crystal	space group	system	theory	remark	calculated bandgap energy [eV]	lab value
V2InC	P63/mmc	+1.5% uniaxial strain along [1-100]	DFT (PBE)	-	0.0	-
zinc-blende ZnS	F-43m	-	GW (G0W0 from PBE)	-	3.4	band gap 3.8 eV (sphalerite, p-type)
Sc2GaAlN4	Cm	-	DFT-LDA	-	0.9	-
2H-GaP	-	-	DFT-LDA	-	1.2	GaP (P63mc): band gap 2.19 eV (nanostructure, film, 10 K, photoluminescence excitation)
ZrOHCl	Pmm2	-0.8% biaxial strain in the (001) plane	SCAN	-	0.0	-
HgZn2SeTe2	P3m1	+4.5% biaxial strain in the (10-10) plane, other dimensions held	AM05	doubtful: the gap is so narrow that the bands may be crossed or inverted	0.1	-
Ta2MoReS8	Cm	+2.4% biaxial strain in the (100) plane, other dimensions held	r2SCAN+D3(BJ)	-	0.0	-
Mg2CdZnO4	Pm	+1.6% biaxial strain in the (001) plane, other dimensions held	HSE06@PBE	-	2.7	-
AgCu	P4/mmm	-1.5% uniaxial strain along [001]	DFT (PBEsol)	-	0.0	-
zinc-blende AlAs	F-43m	at 3 GPa	DFT (PBEsol)	-	1.3	AlAs (F-43m) at ambient pressure: band gap 2.2 eV (0 K)
Ba3HfPb2O9	Amm2	on the lattice of Ba3HfTi2O9	LAK	-	1.1	-
moganite (SiO2)	C2/c	+2% uniaxial strain along [001]	HSE06@PBE	-	7.7	unstrained SiO2 (phase not stated): band gap 8.8 eV
Zn4SnSiO8	I-4	on the lattice of Zn4GeSiO8	DFT (PBE)	-	2.0	-
Cd4Hg4S7Se	Pm	+1% biaxial strain in the (001) plane	mBJ	-	1.3	-
BaZn2P2	P-3m1	-	HSEsol	-	1.1	-
W	Im-3m	-4.5% biaxial strain in the (001) plane	rVV10	-	0.0	unstrained W (Im-3m): band gap 0 eV (a metal, no gap)
In3AlSbAs3	Pmm2	-	DFT (PBE)	-	0.0	-
CaOsS3	I4/mcm	-	DFT (PBE)	-	0.0	-
cubic GaAs	-	+3% uniaxial strain along [110]	DFT (PBE)	doubtful: the gap is so narrow that the bands may be crossed or inverted	0.1	unstrained GaAs (zincblende, F-43m): band gap 1.43 eV
HfZrO4	Pc	-2.4% biaxial strain in the (001) plane	HSE06@PBE	-	6.1	-
orthorhombic RhGe	-	+2.4% uniaxial strain along [100], other dimensions held	DFT (PBEsol)	-	0.0	unstrained RhGe (B31 (MnP type), Pnma): band gap 0 eV (a metal, no gap)
Pb3Si5	Amm2	-	DFT (PBEsol)	-	0.0	-
MgZnSe2	R-3m	-	DFT (PBEsol)	-	0.3	-
GaB2N2P	P3m1	-	GW (G0W0 from PBE)	-	1.5	-
InAlPSb	P3m1	-1% biaxial strain in the (10-10) plane	DFT (PBE)	-	0.0	-
RuTe2	Pa-3	-	r2SCAN meta-GGA	-	0.3	band gap 0.39 eV (single crystal, optical absorption)
defect chalcopyrite ZnGa2Se4	-	-	HSE06@PBE	-	2.4	band gap 2.2 eV (defect chalcopyrite, 298 K, approximate)
CdSc2Se4	-	isolated sheet, on the lattice of MgSc2Se4	DFT-LDA	-	1.1	-
TlInAsBr	Fmmm	+3% biaxial strain in the (001) plane	DFT (PBE)	-	0.0	-
ZrS2	Pa-3	-	HSE06 hybrid DFT	-	0.9	ZrS2 (C6, P-3m1): band gap 1.68 eV (indirect)
Sb2Se2Te	R-3m	-	PBE+D4	doubtful: the gap is so narrow that the bands may be crossed or inverted	0.0	-
HfTi3O8	Cm	+1.2% shear strain between [001] and [010]	r2SCAN meta-GGA	-	3.3	-